Simulation summary

Hg3CdS4 (space group P-43m) (on the lattice of Pb3CdS4) was studied in HSE06, where its calculated smallest valence-to-conduction band gap at the same k-point equals 0.303 eV.

Within HSE06+D3(BJ), rhombohedral WSnS2Se2 (space group R3m) (remark: doubtful) is found to have a calculated smallest valence-to-conduction band gap at the same k-point of 1.619 eV.

tetragonal barium aluminum zirconium oxide (BaAl2ZrO6) (space group I-42m) was studied in r²SCAN, where its calculated smallest valence-to-conduction band gap at the same k-point equals 3.404 eV.

tetragonal indium gallium aluminum arsenide (In4Ga3AlAs8) (space group P-4m2) (+1.5% uniaxial strain parallel to [110]) was studied in Hartree-Fock, where its calculated smallest valence-to-conduction band gap at the same k-point equals 6.496 eV.

rhombohedral InGa4P4Sb (space group R3m) (at the lattice parameters of InAl4P4Sb) was studied in HSE06, where its calculated smallest valence-to-conduction band gap at the same k-point equals 0.606 eV.

Within M06, monoclinic Ca2SiTe4 (space group P2_1/m) is found to have a calculated smallest valence-to-conduction band gap at the same k-point of 1.768 eV.

C18H12Br4 (space group P-1) was studied in TM, where its calculated smallest valence-to-conduction band gap at the same k-point equals 1.406 eV.

Within HSE06+D3(BJ), monoclinic C16H6Cl2N4 (space group P2_1/c) (at 1.5 GPa) is found to have a calculated smallest valence-to-conduction band gap at the same k-point of 2.284 eV and a hole effective mass m_h* harmonically averaged over directions of 2.714 m0.

rhombohedral magnesium bismuth telluride (MgBi2Te4) (space group R-3m) was studied in HSE06+D3(BJ), where its calculated smallest valence-to-conduction band gap at the same k-point equals 1.168 eV.

orthorhombic ordered Hf0.5Zr0.5O2 (space group Cmmm) (shear strain of +1.5% between the [100] and [001] directions) was studied in LDA, where its calculated smallest valence-to-conduction band gap at the same k-point equals 3.563 eV.

Within WC, TiO2(B) (space group C2/m) (+0.5% uniaxial strain parallel to [100]) is found to have a calculated smallest valence-to-conduction band gap at the same k-point of 2.921 eV. When unstrained TiO2 (anatase, I41/amd) is measured, the smallest direct gap is 3.98 eV (experiment quoted from earlier work).

Within M06-SX, orthorhombic intermetallic K3AuSn4 (space group Pmmn) (at 1 GPa) is found to have a calculated smallest valence-to-conduction band gap at the same k-point of 1.063 eV.

monoclinic C12H16CdN2O8 (space group C2/m) (at 6 GPa) was studied in HSE06+D3(BJ), where its calculated smallest valence-to-conduction band gap at the same k-point equals 4.456 eV and its hole effective mass m_h* harmonically averaged over directions equals 2.275 m0.

cubic barium aluminum niobium oxide (Ba2AlNbO6) (space group Fm-3m) was studied in DD-r2SCANH, where its calculated smallest valence-to-conduction band gap at the same k-point equals 5.208 eV.

C3S8 (space group P-1) was studied in r2SCAN+D3(BJ), where its calculated smallest valence-to-conduction band gap at the same k-point equals 1.771 eV.

chalcopyrite CdGeP2 (+4.5% (001) biaxial strain) was studied in M06-SX, where its calculated smallest valence-to-conduction band gap at the same k-point equals 1.410 eV. When CdGeP2 (chalcopyrite, I-42d) is measured, the band gap is 1.72 eV (300 K, direct, undoped).

Within WC, CuAu-ordered GaP0.5As0.5 (space group P-4m2) (-2% (001) biaxial strain) is found to have a calculated smallest valence-to-conduction band gap at the same k-point of 1.007 eV. When GaP0.5As0.5 (alloy, F-43m) is measured, the smallest direct gap is 2.04 eV (polycrystal, 1e+17 carriers per cm³, 300 K, electroreflectance).

LuBiO4 (space group P21/c) was studied in PBEsol, where its calculated smallest valence-to-conduction band gap at the same k-point equals 0.703 eV.

Within evGW@r2SCAN, tetragonal Li3SbO4 (space group I4/mmm) is found to have a calculated smallest valence-to-conduction band gap at the same k-point of 5.309 eV.

Within LDA, trigonal zinc selenide (ZnSe) (space group P-3m1) is found to have a calculated smallest valence-to-conduction band gap at the same k-point of 1.322 eV. Experiment gives ZnSe (F-43m) a band gap of 2.6 eV (0 K).

triclinic N (space group P-1) (+1.5% [010] uniaxial strain, lateral dimensions fixed) was studied in HSE06+D3(BJ), where its calculated smallest valence-to-conduction band gap at the same k-point equals 9.229 eV and its hole effective mass m_h* harmonically averaged over directions equals 4.901 m0. In experiments on N2 (Pa-3), the optical gap is 8.5 eV (film, 6 K, VUV absorption).

CdSiP2 chalcopyrite (-2.4% uniaxial strain parallel to [110]) was studied in evGW0@PBEsol, where its calculated smallest valence-to-conduction band gap at the same k-point equals 1.979 eV. In experiments on unstrained CdSiP2 (chalcopyrite, I-42d), the smallest direct gap is 2.65 eV (293 K, thermoreflectance).

Within r²SCAN, Cd2Zn4S2TeSe3 (space group Cm) (+2% uniaxial strain along [001], other dimensions held) is found to have a calculated smallest valence-to-conduction band gap at the same k-point of 1.178 eV.

Within DD-RSH-CAM, MgV2O2F8 (space group C2/m) (at 1 GPa) is found to have a calculated smallest valence-to-conduction band gap at the same k-point of 9.305 eV.

RbCd4P2Sb (space group R-3m) (on the lattice of RbCd4P2As) was studied in r2SCAN+rVV10, where its calculated smallest valence-to-conduction band gap at the same k-point equals 0.235 eV.

tetragonal LiBaAgHfS4 (space group P-42c) was studied in MS1, where its calculated smallest valence-to-conduction band gap at the same k-point equals 2.088 eV.

Within SCAN0, orthorhombic cesium potassium niobium oxide (CsKNb2O6) (space group Amm2) is found to have a calculated smallest valence-to-conduction band gap at the same k-point of 6.021 eV.

Within B3PW91, beta-V2O5 (space group P21/m) is found to have a calculated smallest valence-to-conduction band gap at the same k-point of 3.437 eV. In experiments on V2O5 (Pmmn), the smallest direct gap is 2.3 eV (powder, diffuse reflectance).

orthorhombic cesium magnesium silicide (Cs2MgSi) (space group Cmcm) was studied in r²SCAN, where its calculated smallest valence-to-conduction band gap at the same k-point equals 0.522 eV.

CuGePS (space group R3m) (+1.5% shear strain between [0001] and [1-100]) was studied in HSE06, where its calculated smallest valence-to-conduction band gap at the same k-point equals 0.643 eV, its energy difference ΔE with respect to the unstrained lattice equals 0.561 meV atom⁻¹ and its shear component of the stress tensor equals 0.630 GPa.

monoclinic GaBN2 (space group C2/m) was studied in rev-vdW-DF2, where its calculated smallest valence-to-conduction band gap at the same k-point equals 2.378 eV.

Within mTASK, Te2Se (space group P63mc) (started as Cmc21) is found to have a calculated smallest valence-to-conduction band gap at the same k-point of 1.008 eV.